Simulation summary

Fr2NaAu2 in C2/c, monoclinic | r²SCAN | average volume per atom 39.5 Å³/atom
La2YNi2 in P4/mbm | r²SCAN | average volume per atom 24.0 Å³/atom
Ba3LaO4 in C2/m, monoclinic | r²SCAN | average volume per atom 19.9 Å³/atom
FeNi15Cu4 in P4/mmm, tetragonal | r²SCAN | average volume per atom 10.7 Å³/atom
Rb6SeI2Cl2 in C2/m, monoclinic | r2SCAN+rVV10 | average volume per atom 46.5 Å³/atom
BaMg2Ge2 in P4/nmm, tetragonal | r²SCAN | average volume per atom 24.8 Å³/atom [measured: BaMg2Ge2 (I4/mmm): volume = 24.71 Å³/atom (diffraction)]
Er6IrI10 in P-1, triclinic | r2SCAN+rVV10 | average volume per atom 35.8 Å³/atom
K2BaNp2S7 in I4/mmm, tetragonal | r2SCAN+rVV10 | average volume per atom 28.8 Å³/atom
YIn3Br6 in P21/c, monoclinic | r2SCAN+rVV10 | average volume per atom 33.9 Å³/atom
Pd3AuO6 in Cmmm, orthorhombic | r²SCAN | average volume per atom 11.7 Å³/atom
Bi2O2IBr in P4mm, tetragonal | r2SCAN+rVV10 | average volume per atom 22.7 Å³/atom
La2CuFeO6 in C2/m, monoclinic | r2SCAN+U | average volume per atom 11.8 Å³/atom